Computed values

In3Ga3SbAs5 in Pmm2, orthorhombic
functional: hybrid DFT (HSE06)
volume: 26.6 Å³/atom

Nb7Pt in P4/mmm, tetragonal
functional: GFN1-xTB (tight binding)
volume: 18.3 Å³/atom

Mg3V2O8 (magnesium orthovanadate) in Cmce, orthorhombic
functional: DFT-LDA
volume: 10.8 Å³/atom

1T-hafnium disulphide in P-3m1, trigonal
functional: rev-vdW-DF2
volume: 22.1 Å³/atom

Zr4CuSnC2 in P-6m2, hexagonal
functional: DFT (PBEsol)
volume: 16.6 Å³/atom

hexagonal molybdenum monophosphide
functional: DFT-LDA
volume: 13.9 Å³/atom
measured: volume = 14.35 Å³/atom (diffraction)

LiInAs in P-3m1, trigonal
functional: B1WC
volume: 22.2 Å³/atom

Sr2AlNbO6 (strontium aluminum niobate) in I4/m, tetragonal, -2.4% uniaxial strain along [110]
functional: DFT (PBEsol)
volume: 11.6 Å³/atom

TiSiO4 in P2/c
functional: PET-OMat-S (machine-learned potential)
volume: 9.2 Å³/atom

Mg2Cd3Te5 in R-3m
functional: r²SCAN+SOC
volume: 27.5 Å³/atom

InGaAlN3 in P3m1, trigonal, -1% biaxial strain in the (11-20) plane
functional: DFT (PBEsol)
volume: 12.2 Å³/atom

Ti2WNi in P4/mmm, tetragonal
functional: HSEsol
volume: 14.3 Å³/atom